Simulation summary

Calculations on wurtzite CdS (P63mc, No. 186) (-2.4% strain along the [11-20] axis, no transverse cell relaxation) with WC yield an energy relative to the unstrained cell of 4.123 meV/atom and a uniaxial stress, positive in tension of -2.260 GPa.

With PET-MAD-S 1.6 (machine-learned potential), we obtain for hcp Ru (external pressure of 6 GPa) a volume of 13.2 Å³/atom. In experiments on Ru (P63/mmc) at ambient pressure, the volume is 13.57 Å³/atom (diffraction).